Computed values

Q: What does DFT-PBEsol give for CaSn3Se4 (space group #65)?
A: The lowest optical phonon at the zone centre (negative if imaginary) is 43.98 cm⁻¹.

Task: estimate the DFT-r2SCAN result for Ag2BiGaS4 (space group #82).
Answer: calculated band gap 1.77 eV

Q: What does HSE06+BSE give for Cs3F2Br (space group #164)?
A: The refractive index at 589 nm with excitons is 1.719.

Measurements on Pb2O3 (P21/c) find a volume of 15.28 Å³/atom (diffraction).
Task: estimate the MACE-MPA-0 (machine-learned potential) result for Pb2O3 (space group #14).
Answer: volume 16.4 Å³ per atom

Task: estimate the DFT-PBEsol result for Nb2C (space group #164) (remark: without LO-TO splitting).
Answer: highest zone-center phonon 633 cm⁻¹

Experimentally, Al (Fm-3m) has a volume of 16.41 Å³/atom (diffraction).
Task: estimate the DFT-HSE06 result for face-centered cubic Al.
Answer: volume 16.3 Å³ per atom

Q: What does r2SCAN+D3(BJ)-ATM give for Ca2SbN3 (space group #15)?
A: The formation energy is -0.72 eV per atom.

Task: estimate the SevenNet-l3i5 (machine-learned potential) result for Rb2InLuS4 (space group #10).
Answer: volume 26.3 Å³ per atom

Task: estimate the DFT-HSE06 result for AuRhO2 (space group #194).
Answer: bulk modulus 193 GPa

In the lab, BN (F-43m) shows a volume of 5.91 Å³/atom (diffraction).
Q: What does B1WC give for BN (space group Fm-3m)?
A: The volume is 5.2 Å³ per atom.

Task: estimate the DFT-r2SCAN result for Nb5Zn (space group #189) (keeping the Zr5Zn lattice).
Answer: density of states within about 0.2 eV of the Fermi level 1.325 states/eV per atom

Task: estimate the HSE06+BSE result for Tl2ZrF6 (space group #164) ((0001) biaxial strain, ε = +1%).
Answer: binding energy of the lowest direct exciton 0.820 eV, energy of the lowest bright exciton 5.434 eV and refractive index at 589 nm with excitons 1.915